According to r²SCAN+rVV10, Pb5Bi2Se2S6 in P-3m1 has a formation energy of -0.59 eV/atom.
At the r²SCAN+rVV10 level, monoclinic C12H10N2O in Pc shows a formation energy of -0.09 eV/atom.
At the r²SCAN+rVV10 level, CaGa2Te4 in Cccm shows a formation energy of -0.80 eV/atom.
According to r2SCAN, Rh2SiAs in Pmc21 has a formation energy of -0.71 eV/atom.
In the lab, ScAl3 (L12 ordered cubic, Pm-3m) shows a formation enthalpy of -0.451 eV/atom (300 K). At the r2SCAN level, hexagonal ScAl3 in P6_3/mmc shows a formation energy of -0.47 eV/atom.
According to r2SCAN, monoclinic Na2Li2IrO4 in C2/m has a formation energy of -1.56 eV/atom.
At the r2SCAN level, cubic Ti6InSn in Pm-3 shows a formation energy of -0.26 eV/atom.
At the r²SCAN+rVV10 level, tetragonal Rb5AuO2S in P4/mmm shows a formation energy of -1.15 eV/atom.
According to r2SCAN, cubic Ra2CdOsO6 in Fm-3m has a formation energy of -2.02 eV/atom.
According to r2SCAN, MgTeO3 in Pnma has a formation energy of -1.85 eV/atom.
At the r2SCAN level, hexagonal Hf9Re4Si in P6_3/mmc shows a formation energy of -0.41 eV/atom.
According to r2SCAN, tetragonal Ba2AgIn in P4/mmm has a formation energy of -0.37 eV/atom.